First-principles data

compound  space group  case  method  remark  E_form [eV/atom]  measured
MgPb4S3Se2  Cm  -  LDA  doubtful: it includes the strain energy of another functional's geometry  -0.69  -
CsCr2O6  #227  -  optB86b-vdW  doubtful: it includes the strain energy of another functional's geometry  -1.87  -
BN (boron nitride)  #42  -  rVV10  -  -1.33  BN (hexagonal (h-BN), P63/mmc): formation enthalpy = -250.91 kJ/mol (298 K)
L12 Ni3Pd  -  spins ferromagnetic  PBEsol  -  0.03  -
cubic bismuth trifluoride  -  started as Fm-3m  LDA  -  -2.33  formation enthalpy = -910.4 kJ/mol (cubic, 298 K)
tetragonal BTO  -  -  PBEsol  -  -3.22  formation enthalpy = -1660 kJ/mol (298 K, Barin's thermochemical tables)
InAlPAs  #156  -  PET-OMat-S (machine-learned potential)  -  -0.34  -
Cu4InGa3O8  P-3m1  -  PBE  -  -1.24  -
ZrSi3CGe3  #160  -  PBE  -  0.19  -
In7PAs6  #146  -  r2SCAN  -  -0.39  -
Na2InGa  #216  -  SevenNet-l3i5 (machine-learned potential)  -  -0.11  -
Ta2WMoP4  #25  -  r²SCAN+rVV10  -  -0.77  -
HfNb5N6  #162  -  r²SCAN+SOC  doubtful: it includes the strain energy of another functional's geometry  -1.18  -
WReS3Se  #156  -  PBE+D3(BJ)  -  -0.61  -
SnGe2S3  P3m1  -  r2SCAN  doubtful: it relaxed to a cell whose proportions differ from the given one's by over 8%  -0.26  -
MoReS2Se2  #156  -  LDA  doubtful: it includes the strain energy of another functional's geometry  -0.59  -